Simulation summary

According to N12, Sc6UO12 (R-3) has a mean electronic relative permittivity of 5.139 and a long-wavelength refractive index (mean over directions) of 2.267.
According to HSE12s, MnRuP (P-62m) (remark: not the ground state) has a density of states within about 0.2 eV of the Fermi level of 0.216 states/eV per atom, a spin polarisation near the Fermi level of 12.00 % and a largest spin moment on one atom of 4.323 μB.
At the BLYP level, TaRhNiZn (I-4m2) shows a calculated band gap of 0.0 eV.
At the r2SCAN+rVV10 level, Ca4Zr3O10 (I4/mmm) (at 6 GPa) shows a hole mass (harmonic mean over directions) of 1.342 m_e.
According to r²SCAN, Zr6FeCd5 (Immm) (at 4 GPa) has a volume of 20 Å³/atom.
At the GGA-PBEsol level, beta-brass (CuZn) (Pm-3m) shows a density of states within about 0.2 eV of the Fermi level of 0.244 states/eV per atom and a mean Fermi velocity of 12.94 10⁵ m/s.
According to MACE-MPA-0 (machine-learned potential), YbAsO4 (ytterbium arsenate) (I4_1/amd) (+1.5% uniaxial strain along [001]) has a volume of 14 Å³/atom. In the lab, unstrained YbAsO4 (I41/amd) shows a volume of 12.64 Å³/atom (293 K, diffraction).
According to GGA-PBEsol, Ag2CdSiSe2Te2 (Pc) has an energy relative to the Fmm2 order of -7.386 meV/atom.
At the mBEEF level, CuSiO3 (copper metasilicate) (Pmma) (-2.4% biaxial strain in the (001) plane, other dimensions held) (remark: not the ground state; doubtful) shows a hole mass (harmonic mean over directions) of 2.018 m_e.
According to PET-OMat-S (machine-learned potential), Pt4AuCu5 (P4/mmm) has a lowest optical phonon at the zone centre (negative if imaginary) of 38.59 cm⁻¹.
At the MACE-MPA-0 (machine-learned potential) level, Fe5RhCu2 (I4/mmm) shows an elastic constant C44 of 99.06 GPa, a Poisson's ratio (Hill average) of 0.366, a longitudinal speed of sound in a polycrystal of 5.176 km/s, a transverse speed of sound in a polycrystal of 2.382 km/s and an elastic Debye temperature of 344.9 K.
At the GGA-PBEsol level, Sc5Ga2C3 (R-3m) shows a density of states within about 0.2 eV of the Fermi level of 0.918 states/eV per atom.
According to HSE, LaIrPb2 (Cmcm) (remark: doubtful: it includes the strain energy of another functional's geometry) has an energy of formation of -0.4 eV/atom.
At the MS1 level, Ba2MnB2O6 (C2/m) (spins ferromagnetic) shows a net moment of 0.5 μB/atom.
According to GGA-PBEsol, MgLaIrGe2 (I-4m2) has a density of states within about 0.2 eV of the Fermi level of 0.463 states/eV per atom.
At the PBEsol+DMFT level, Ni2CoCuIn2 (P3m1) (-3% biaxial strain in the (0001) plane) shows a largest lasting moment of a d shell in the paramagnet of 0.472 μB, a largest instantaneous moment of a d shell of 1.431 μB and a mass enhancement of the quasiparticles of 1.601.